## brownmillerite-type Co2La2O5
r2SCAN+U results
largest atomic moment: 2.51 μB
magnetisation: 0.00 T
lead of parallel spins over the best other order: -56 meV per magnetic atom

## D03 GaFe3
r²SCAN results
largest atomic moment: 2.71 μB
magnetisation: 1.84 T
size of the spin polarisation at Fermi level: 72 %
lead of parallel spins over the best other order: 113 meV per magnetic atom
observed: ordered moment 1.7 μB (for Fe)

## orthorhombic NaFeO4Se [Pbca]
r2SCAN+U+rVV10 results
largest atomic moment: 3.88 μB
magnetisation: 0.00 T
lead of parallel spins over the best other order: -141.3 meV per magnetic atom

## MnFe3C [Pm-3m]
OFR2 results
largest atomic moment: 3.61 μB
magnetisation: 0.72 T
size of the spin polarisation at Fermi level: 29 %
lead of parallel spins over the best other order: 114 meV per magnetic atom

## monoclinic Ga2MnSrO6 [C2/c]
r2SCAN+U results
remark: the magnetic order is undecided
largest atomic moment: 2.74 μB
magnetisation: 0.29 T
lead of parallel spins over the best other order: 0.0 meV per magnetic atom

## monoclinic Fe2NiO4 [C2/m]
r2SCAN+U results
largest atomic moment: 3.95 μB
magnetisation: 0.00 T
lead of parallel spins over the best other order: -194 meV per magnetic atom
observed: Fe2NiO4 (inverse spinel, Fd-3m): ordered moment 4.86 μB (for Fe, tetrahedral A site, neutron diffraction); Fe2NiO4 (spinel, Fd-3m): saturation magnetisation 0.34 T (saturation)

## Y2Cr2S5 [Pca21]
r2SCAN+rVV10 results
largest atomic moment: 3.42 μB
magnetisation: 0.00 T
lead of parallel spins over the best other order: -27 meV per magnetic atom

## CuNiCoFeO4 [P4/nmm]
r2SCAN+U results
largest atomic moment: 3.61 μB
magnetisation: 0.00 T
size of the spin polarisation at Fermi level: 0.00 %
lead of parallel spins over the best other order: -48 meV per magnetic atom

## rhombohedral ordered HfZrMn3In0.5Ga0.5 [R-3m]
r²SCAN results
remark: the magnetic order is undecided
largest atomic moment: 3.49 μB
magnetisation: 0.00 T
size of the spin polarisation at Fermi level: 0.00 %
lead of parallel spins over the best other order: -45 meV per magnetic atom

## CuPtS2 [P42/m]
r2SCAN+rVV10 results
remark: the magnetic order is undecided
largest atomic moment: 0.20 μB
magnetisation: 0.00 T
size of the spin polarisation at Fermi level: 0.00 %
lead of parallel spins over the best other order: -1 meV per magnetic atom

## hexagonal AuCo3O6 [P6_3/mmc]
r2SCAN+U results
largest atomic moment: 1.03 μB
magnetisation: 0.00 T
size of the spin polarisation at Fermi level: 0.00 %
lead of parallel spins over the best other order: -28 meV per magnetic atom

## orthorhombic CuMnP [Pnma]
r²SCAN results
largest atomic moment: 3.81 μB
magnetisation: 0.00 T
lead of parallel spins over the best other order: -310 meV per magnetic atom

## orthorhombic IrTiF5 [Amm2]
r2SCAN+U results
remark: the magnetic order is undecided
largest atomic moment: 0.28 μB
magnetisation: 0.02 T
size of the spin polarisation at Fermi level: 12 %
lead of parallel spins over the best other order: 0.0 meV per magnetic atom

## La3Zr5Ta2 [Pmc21]
r²SCAN results
largest atomic moment: 0.15 μB
magnetisation: 0.00 T
size of the spin polarisation at Fermi level: 6 %

## monoclinic ScFeSb2O6 [P2_1/c]
r2SCAN+U+rVV10 results
largest atomic moment: 3.91 μB
magnetisation: 0.00 T
lead of parallel spins over the best other order: -192 meV per magnetic atom

## tetragonal Zn2Cu18O15 [I4_1/a]
r2SCAN+rVV10 results
largest atomic moment: 0.59 μB
magnetisation: 0.00 T
lead of parallel spins over the best other order: -20 meV per magnetic atom